First-principles data

We ran PBE0 on zinc-blende AlAs (F-43m) (+0.5% uniaxial strain along [001]) and found that its calculated minimum direct energy gap is 3.513 eV. When unstrained AlAs (zinc blende, F-43m) is measured, the smallest direct gap is 3.03 eV (300 K).

We ran r2SCAN+D3(BJ) on MgO (Fm-3m) (-1.2% biaxial strain in the (001) plane) and found that its atomic volume is 8.9 A^3/atom. When unstrained MgO (Fm-3m) is measured, the volume is 9.35 Å³/atom (300 K, diffraction).

We ran WC on CsK2Sb (Fm-3m) and found that its ΔE_f is -0.43 eV/atom.

We ran DFT-PBEsol on pyrite-type NiAs2 (Pa-3) and found that its mass density is 7.403 g/cm3, its average nearest-neighbour interatomic distance is 2.373 Å, its lattice parameter along the a axis is 5.720 Å and its ⟨d_NN⟩ (Ni site, 6-fold coordination) is 2.373 Å. Experiment gives it a density of 7.24 g/cm³ (pyrite, 298 K) and a = 5.77 Å.

When hexagonal Nb₂TaZrN₄ (P6̄m2, No. 187) is calculated with PET-OMAD-S (machine-learned potential) (remark: without LO-TO splitting), the highest-frequency Γ mode without LO–TO splitting is 654 cm-1.

When KYO2 (R-3m) (on the lattice of KLaO2) is calculated with LAK, the calculated electronic band gap is 3.90 eV.

When tetragonal In₂BP₂As (I4̄m2, No. 119) is calculated with DFT-PBEsol (remark: without LO-TO splitting), the highest-frequency Γ mode without LO–TO splitting is 575 cm-1.

When cubic PbHg₃F₈ (Pm3̄m, No. 221) is calculated with DFT-PBEsol, the ΔE_f is -1.66 eV/atom.

When rhombohedral C (R3̄m, No. 166) is calculated with GFN1-xTB (tight binding), the calculated electronic band gap is 0.00 eV. Experimentally, C (phase not stated) has a band gap of 5.48 eV (extrapolated to 0 K).

When antifluorite Na2S (Fm-3m) (-1.5% biaxial strain in the (110) plane) is calculated with MACE-MPA-0 (machine-learned potential), the ΔE vs. the undeformed cell is 2.297 meV atom⁻¹ and the average in-plane stress (σ_xx + σ_yy)/2 (tensile > 0) is -1.055 GPa.

When trigonal RhRu (P3̄m1, No. 164) is calculated with DFT (r2SCAN), the density of states N(E) averaged over approximately E_F ± 0.2 eV is 0.987 states/eV per atom, the Fermi-surface average of v_F is 4.671 10⁵ m/s, the unscreened plasma energy averaged over polarisation directions is 7.603 eV, the intraband plasma frequency ω_p (E ∥ ab) is 8.090 eV, the c-axis unscreened plasma energy is 6.521 eV and the mean ρ_0 × λ over crystal directions is 4.925 10⁻¹⁶ Ω m².

When β-Li₃Sb (strained +3.6% in shear between [001] and [110]) is calculated with DFT-PBEsol, the frequency of the lowest Γ-point optical mode (negative values denote imaginary frequencies) is 162.2 cm-1.